cesium dichloroiodate (CsICl2) [No. 166], strained +3% in shear between [0001] and [1-100]
functional: PBE+D3
calculated smallest direct gap: 2.220 eV

HfZrO4 [I-4m2]
functional: PBEsol
calculated smallest direct gap: 4.252 eV

cubic BaSnO3 [Pm-3m]
functional: HSE06@PBE
calculated smallest direct gap: 2.439 eV
experimental value: smallest direct gap 3.1 eV (cubic perovskite, single crystal, optical transmission)

ordered MgSn0.5Ge0.5O2 [No. 8], -3% strain applied along the [100] axis
functional: rev-vdW-DF2
calculated smallest direct gap: 2.189 eV

WSnO5 [No. 6], under 16 GPa pressure
functional: PW91
calculated smallest direct gap: 0.919 eV

PdCs2C2 [No. 164]
functional: GW (G0W0@PBE)
calculated smallest direct gap: 2.458 eV

ZrHf2Si3N8 [No. 1], ε_biax = -2% in the (010) plane
functional: optB88-vdW
calculated smallest direct gap: 2.732 eV

GeSi2O6 [No. 5], -1% strain applied along the [100] axis
functional: PBE0@PBE
calculated smallest direct gap: 7.283 eV

ordered SrS0.5Te0.5 [No. 166]
functional: PBEsol
calculated smallest direct gap: 2.123 eV

rhombohedral cesium tribromogermanate [No. 160], ε_biax = -1% in the (0001) plane
functional: GW (G0W0@PBE)
calculated smallest direct gap: 2.617 eV

GaB2As3 [No. 156]
functional: HSE06
calculated smallest direct gap: 0.527 eV

Sr2HfPbO6 [Fm-3m], at 4.5 GPa
functional: PBE0@PBE
calculated smallest direct gap: 5.357 eV

ZnPbS2 [No. 156]
functional: PBE
calculated smallest direct gap: 1.678 eV

diantimony triselenide (Sb2Se3) [No. 62]
functional: PBE+D3(BJ)
calculated smallest direct gap: 0.818 eV
experimental value: smallest direct gap 1.17 eV (orthorhombic, 298 K)

AlBN2 [No. 156], (0001)-plane biaxial strain: -4.5%, cell clamped out of plane
functional: GW (G0W0@PBEsol)
calculated smallest direct gap: 6.637 eV

Cs6ZnSnS6 [Cm], +2.4% biaxial strain in the (100) plane
functional: HSE06@PBE
calculated smallest direct gap: 3.066 eV